Simulation summary

VWS4 (#59), nanosheet, 2-layer stack by rev-vdW-DF2 → workfunction 6.1 eV
orthorhombic GeSe by DFT (LDA) → average volume per atom 22 Å³ per atom [lab value: volume 22.91 Å³/atom (diffraction)]